| formula | space group | system | method | remark | result | expt. |
|---|---|---|---|---|---|---|
| tetragonal CuAl | P4/mmm | - | AM05 | - | minimum optical phonon frequency ω<sub>min</sub> at the Γ point (imaginary modes negative) 241.8 1/cm | - |
| cubic RbTaF<sub>3</sub> | Pm-3m | - | hybrid DFT (HSE06) | - | minimum optical phonon frequency ω<sub>min</sub> at the Γ point (imaginary modes negative) 71.70 1/cm | - |
| tetragonal WPt<sub>2</sub> | I4/mmm | - | rev-vdW-DF2 | doubtful | Fermi-surface average of v<sub>F</sub> 2.261 10⁵ m/s | - |
| tetragonal WMoGa | I4mm | on the lattice of TaMoGa | DFT-PBEsol | - | calculated band gap E<sub>g</sub> 0.0 eV | - |
| WSTe | R3m | +1% biaxial strain in the (0001) plane | r²SCAN+D3(BJ) | - | minimum optical phonon frequency ω<sub>min</sub> at the Γ point (imaginary modes negative) 21.06 1/cm | - |
| rhombohedral CsBaBr<sub>3</sub> | R-3c | - | PET-OMAD-S (machine-learned potential) | - | formation energy per atom -2.1 eV/atom | - |
| tetragonal V<sub>8</sub>Pt | I4/mmm | - | MACE-MPA-0 (machine-learned potential) | - | mean atomic volume 14 Å³ per atom | - |
| orthorhombic CaCoOS | Cmc2<sub>1</sub> | - | hybrid DFT (HSE06) | - | mean atomic volume 17 Å³ per atom | - |
| AlBNP | P3m1 | - | PET-MAD-S 1.6 (machine-learned potential) | - | directionally averaged lattice thermal conductivity κ<sub>L</sub> at 300 K 199.1 W/m-K; lattice thermal conductivity perpendicular to the c axis at 300 K 234.9 W/m-K; lattice thermal conductivity κ<sub>L</sub> along c at 300 K 127.6 W/m-K; mean κ<sub>lat</sub> of the monoisotopic crystal at T = 300 K 203.9 W/m-K | - |
| rhombohedral perovskite lanthanum aluminate | - | +1% uniaxial strain along [11-20] | DFT-PBEsol | - | mean atomic volume 11 Å³ per atom | unstrained LaAlO3 (R-3c): volume = 10.85 Å³/atom (diffraction) |
| tetragonal In<sub>4</sub>GeSb<sub>2</sub>S | I-42m | - | mBEEF | - | mean atomic volume 32 Å³ per atom | - |
| AuGaTe2 | I-42d | - | DFT-PBEsol | - | K<sub>0</sub> 55 GPa | - |